chalcopyrite AgAlS2 (space group I-42d); MS2; calculated VBM–CBM gap 2.3 eV; vs expt.: band gap = 3.13 eV (chalcopyrite)
FeMg2Pt3 (space group P4/mmm, tetragonal); HSE06; calculated VBM–CBM gap 0.0 eV
C2H3AuClN (space group P2_1/m, monoclinic), pressure: 0.5 GPa; LMBJ; calculated VBM–CBM gap 3.7 eV
Li2HgSiS3Se (space group Cm), Cm order with 67% unlike pairs; HSE06; calculated VBM–CBM gap 2.6 eV
NbU2 (space group P6/mmm, hexagonal); optB88-vdW; calculated VBM–CBM gap 0.0 eV
C2H2N6O4 (space group P2_1/c, monoclinic), pressure: 6 GPa; EV93; calculated VBM–CBM gap 3.0 eV
Sn3Y2 (space group Cmcm, orthorhombic); HISS; calculated VBM–CBM gap 0.0 eV
YGe2 (space group I41/amd), on the lattice of YSi2; r2SCAN+SOC; calculated VBM–CBM gap 0.0 eV; vs expt.: unstrained YGe2 (Cc (tetragonal), I41/amd): band gap = 0 eV (a metal, no gap)
Ta4V5 (space group I4/mmm, tetragonal), at the lattice parameters of Ta4Nb5; SCAN; calculated VBM–CBM gap 0.0 eV
IO6ScSi (space group P312, trigonal); HSE06; calculated VBM–CBM gap 2.3 eV
MgPSe3 (space group R-3, rhombohedral); DD-r2SCANH; calculated VBM–CBM gap 3.3 eV
Fe6NiPt5 (space group Immm, orthorhombic), +1% (100) biaxial strain; PBEsol; calculated VBM–CBM gap 0.0 eV
C4H4N8O2 (space group P2_1/c, monoclinic), pressure: 3 GPa; HSE06+D3(BJ); calculated VBM–CBM gap 3.3 eV
magnesium metagermanate (space group P4mm, tetragonal), at the lattice parameters of MgTiO3; r²SCAN; calculated VBM–CBM gap 1.2 eV; vs expt.: unstrained MgGeO3 (Pbca): optical gap = 5.68 eV (polycrystal, 295 K, diffuse reflectance)
Se4Te2Ti2Zr (space group P-3m1, trigonal), at the lattice parameters of Hf2ZrSe4Te2; LDA; calculated VBM–CBM gap 0.0 eV
Ca2O8Si3 (space group C2/m, monoclinic); r²SCAN; calculated VBM–CBM gap 5.1 eV